Computed values

ordered Sc₂Te₂.₅Se₀.₅ (C2/m, monoclinic) was studied in HSE06 hybrid DFT, where its computed least direct gap equals 1.20 eV.

MgV₄O₈ (Imm2, orthorhombic) was studied in r2SCAN+U, where its computed least direct gap equals 0.80 eV.

C₁₂TeF₁₀ (P2₁, monoclinic) was studied in HSE06 hybrid DFT, where its computed least direct gap equals 3.67 eV.

Within HSE06 hybrid DFT, K3Au3Sb2 (R-3m) is found to have a computed least direct gap of 1.42 eV.

olivine-type Mg₂SiS₄ was studied in HSE06 hybrid DFT, where its computed least direct gap equals 4.03 eV.

Within HSE06 hybrid DFT, ScIn₃S₆ (I4₁/amd, tetragonal) is found to have a computed least direct gap of 1.90 eV.

Ba₃In₂O₆ (I4/mmm, tetragonal) was studied in r2SCAN meta-GGA, where its computed least direct gap equals 1.96 eV.

Within HSE06 hybrid DFT, NaCuO (I4/mmm, tetragonal) is found to have a computed least direct gap of 2.82 eV.

half-Heusler ZrPdSn was studied in HSE06 hybrid DFT, where its computed least direct gap equals 1.45 eV and its computed band gap with spin-orbit coupling equals 0.63 eV.

K₃AuGe₄ (Pmmn, orthorhombic) was studied in HSE06 hybrid DFT, where its computed least direct gap equals 1.33 eV and its computed band gap with spin-orbit coupling equals 1.11 eV.

Within HSE06 hybrid DFT, C₆H₃O₄N₂Cl (P2₁/c, monoclinic) is found to have a computed least direct gap of 3.50 eV.

Within HSE06 hybrid DFT, MgP₄ (P2₁/c, monoclinic) is found to have a computed least direct gap of 1.33 eV.

Na₂SiO₃ (Cmc2₁, orthorhombic) was studied in HSE06 hybrid DFT, where its computed least direct gap equals 6.06 eV.

Within HSE06 hybrid DFT, CsAsF₆ (R3̄, rhombohedral) is found to have a computed least direct gap of 8.39 eV.

Within HSE06 hybrid DFT, AlSb (F4̄3m, cubic) is found to have a computed least direct gap of 2.24 eV and a computed band gap with spin-orbit coupling of 1.55 eV. Experiment gives it a smallest direct gap of 2.3 eV and a band gap of 1.63 eV (zincblende).

Within HSE06 hybrid DFT, CaWO4 (I41/a) is found to have a computed least direct gap of 5.71 eV.

V₂O₃(SeO₄)₂ (C2/c, monoclinic) was studied in HSE06 hybrid DFT, where its computed least direct gap equals 3.80 eV and its computed band gap with spin-orbit coupling equals 3.80 eV.

Within HSE06 hybrid DFT, Ba₄Fe₄O₁₁ (P1, triclinic) is found to have a computed least direct gap of 1.89 eV.

Within HSE06 hybrid DFT, InS (Pnnm, orthorhombic) is found to have a computed least direct gap of 2.54 eV. In the lab, it shows a smallest direct gap of 2.44 eV (single crystal, 300 K, optical measurements).

Within HSE06+D3, ordered CdTe₀.₂₅Se₀.₇₅ (P4̄3m, cubic) is found to have a computed least direct gap of 1.46 eV, a density of 5.81 g/cm³ and an energy above competing phases of 12 meV/atom.

scheelite-type BaMoO₄ was studied in HSE06 hybrid DFT, where its computed least direct gap equals 5.59 eV. Measurements on it find an optical gap of 4.47 eV (scheelite, powder, ball-milled 30 min at 850 rpm, crystallite size 27 nm, UV-Vis absorption).

Mn6SbO12 (P-1) was studied in HSE06 hybrid DFT, where its computed least direct gap equals 0.83 eV, its density equals 5.46 g/cm³ and its energy above competing phases equals 96 meV/atom.

anti-K2NiF4-type Sr₄P₂O was studied in HSE06 hybrid DFT, where its computed least direct gap equals 1.99 eV.

Within HSE06 hybrid DFT, Ag₂BeSnTe₄ (I4̄, tetragonal) is found to have a computed least direct gap of 1.19 eV.

Within HSE06 hybrid DFT, low-temperature V₃O₅ is found to have a computed least direct gap of 2.03 eV, a density of 4.73 g/cm³ and an energy above competing phases of -11 meV/atom. As measured, it has an optical gap of 0.62 eV (298 K) and a density of 4.73 g/cm³.

Within HSE06 hybrid DFT, PbPo (Fm-3m) is found to have a computed least direct gap of 0.65 eV.

Sr₂La₂MgMnO₈ (Pmm2, orthorhombic) was studied in HSE06 hybrid DFT, where its computed least direct gap equals 3.80 eV.

Sr3(AsO4)2 (R-3m) was studied in HSE06 hybrid DFT, where its computed least direct gap equals 6.21 eV.

Zn₂ScSbO₆ (R3, rhombohedral) was studied in HSE06 hybrid DFT, where its computed least direct gap equals 4.53 eV.

Within r2SCAN+U, Ca₂FeRhO₆ (P2₁/c, monoclinic) is found to have a computed least direct gap of 0.20 eV.

Within HSE06 hybrid DFT, InSnTe (R3̄m, rhombohedral) is found to have a computed least direct gap of 0.33 eV.

TeBr (C2/m, monoclinic) was studied in HSE06 hybrid DFT, where its computed least direct gap equals 1.47 eV.